{"compound": "In2AlAs3", "space_group": "I-4m2", "method": "HSE06@PBE", "calculated band gap [eV]": 1.01}
{"compound": "hexagonal LaCl3", "system": "biaxially strained by -4.5% in the (0001) plane, cell otherwise fixed", "method": "WC", "calculated band gap [eV]": 3.99, "lab value": "unstrained LaCl3 (P63/m): optical gap 6.53 eV (10 K, luminescence excitation spectrum)"}
{"compound": "hexagonal La2O3", "space_group": "P-3m1", "system": "at 10 GPa", "method": "PBEsol", "relative change in volume ΔV/V0 [%]": -7.208}
{"compound": "Pt2Al3", "space_group": "P-3m1", "system": "pressurized to 20 GPa", "method": "PBEsol", "a [Å]": 4.063, "unit cell dimension c [Å]": 5.037, "density [g/cm^3]": 10.86, "mean distance to the closest neighbouring atom [Å]": 2.431, "shortest Al–X distance (X in the first shell) [Å]": 2.417, "longest Al–neighbour distance in the first coordination sphere [Å]": 2.952, "lab value": "Pt2Al3 (Ni2Al3 type, P-3m1) at ambient pressure: a = 4.208, c = 5.172 Å; Pt2Al3 (phase not stated) at ambient pressure: density 9.862 g/cm³ (phase stable below 1794 K, X-ray)"}
{"compound": "hexagonal close-packed Lu", "system": "pressurized to 1 GPa", "method": "PBEsol", "compression modulus [GPa]": 54, "lab value": "Lu (P63/mmc) at ambient pressure: bulk modulus 48 GPa (293 K, adiabatic)"}
{"compound": "ScYN2", "space_group": "P4/nmm", "system": "constrained to the ScInN2 lattice", "method": "LAK", "calculated band gap [eV]": 0.52}
{"compound": "Cd4TeS3", "space_group": "Cm", "method": "PET-OMAD-S (machine-learned potential)", "arithmetic mean of the Voigt and Reuss shear moduli [GPa]": 15.50, "E_VRH [GPa]": 42.36, "highest Γ-point phonon frequency of the simulation cell [cm⁻¹]": 277.7, "mixing energy relative to CdS and CdTe in the P63mc structure [meV/atom]": 32.94, "Hill-averaged Poisson ratio": 0.367, "polycrystalline longitudinal sound velocity [km s⁻¹]": 3.764}
{"compound": "WMoGe", "space_group": "R3m", "method": "WC", "DOS within ~0.2 eV of EF [states/eV per atom]": 0.576, "average electron speed at the Fermi level [10⁵ m/s]": 3.432}
{"compound": "sphalerite ZnSe", "method": "PBE+D3(BJ)", "volume [Å3/atom]": 23.3, "lab value": "volume 22.55 Å³/atom (diffraction)"}
{"compound": "Na2Zn", "space_group": "I4/mcm", "method": "r²SCAN", "remark": "without LO-TO splitting", "highest-frequency Γ mode without LO–TO splitting [cm⁻¹]": 229}
{"compound": "AlH3", "space_group": "R-3c", "system": "at 5 GPa", "method": "PBE", "volume [Å3/atom]": 7.5, "lab value": "AlH3 (Pnnm) at ambient pressure: volume 9.52 Å³/atom (293 K, diffraction)"}
{"compound": "CaMg2Bi2", "space_group": "P-3m1", "method": "PBEsol", "compression modulus [GPa]": 38, "lab value": "bulk modulus 36 GPa (resonant ultrasound spectroscopy)"}
{"compound": "Heusler TiNi2Ga", "space_group": "Fm-3m", "method": "PET-OMAD-S (machine-learned potential)", "polycrystalline longitudinal sound velocity [km s⁻¹]": 5.454, "transverse elastic wave velocity in the polycrystal [km s⁻¹]": 2.515, "Debye temperature from elastic constants [K]": 365.7}
{"compound": "NiAs-type ScTe", "system": "uniaxial [0001] strain of +1.2%", "method": "MACE-MPA-0 (machine-learned potential)", "lowest zone-centre optic mode frequency (negative when imaginary) [cm⁻¹]": 108.8}
{"compound": "V3Co", "space_group": "Pm-3n", "method": "PBEsol", "density [g/cm^3]": 7.269, "mean distance to the closest neighbouring atom [Å]": 2.363, "a [Å]": 4.591, "average Co-site bond length (12 nearest neighbors) [Å]": 2.566, "lab value": "a = 4.675 Å (cubic)"}
{"compound": "LuCuS2", "space_group": "P3m1", "method": "r²SCAN", "volume [Å3/atom]": 19.4, "lab value": "LuCuS2 (Pnma): volume 20.06 Å³/atom (diffraction)"}
{"compound": "Ti3CdC", "space_group": "Pm-3m", "method": "PBEsol", "bulk resistivity at room temperature [μΩ·cm]": 32.5}
{"compound": "tetragonal PtS", "system": "uniaxial [001] strain of -2.25%", "method": "revTPSS", "volume [Å3/atom]": 18.6, "lab value": "unstrained PtS (P42/mmc): volume 18.36 Å³/atom (diffraction)"}
{"compound": "B2 ScIr", "method": "PET-OMAD-S (machine-learned potential)", "remark": "without LO-TO splitting", "highest-frequency Γ mode without LO–TO splitting [cm⁻¹]": 211}
{"compound": "graphite (C)", "space_group": "P63/mmc", "system": "+1.5% biaxial strain in the (0001) plane", "method": "r²SCAN+rVV10", "volume [Å3/atom]": 9.0, "lab value": "unstrained C (P63/mmc): volume 8.82 Å³/atom (diffraction)"}
{"compound": "Hf2CO", "space_group": "R3m", "method": "r²SCAN", "density [g/cm^3]": 10.46, "mean distance to the closest neighbouring atom [Å]": 2.098, "a [Å]": 3.518, "unit cell dimension c [Å]": 17.10, "average O-site bond length (4 nearest neighbors) [Å]": 2.194}
{"compound": "ZB GaAs", "system": "(111) in-plane biaxial strain of +1.5%", "method": "PET-OMat-S (machine-learned potential)", "energy difference ΔE with respect to the unstrained lattice [meV/atom]": 4.655, "⟨σ∥⟩ (tension positive) [GPa]": 1.987}
{"compound": "sudburyite (PdSb)", "method": "PBEsol", "volume [Å3/atom]": 20.2, "lab value": "volume 20.10 Å³/atom (diffraction)"}
{"compound": "rock-salt CaO", "space_group": "Fm-3m", "method": "GW (G₀W₀@PBE)", "calculated band gap [eV]": 5.80, "lab value": "band gap 7.03 eV"}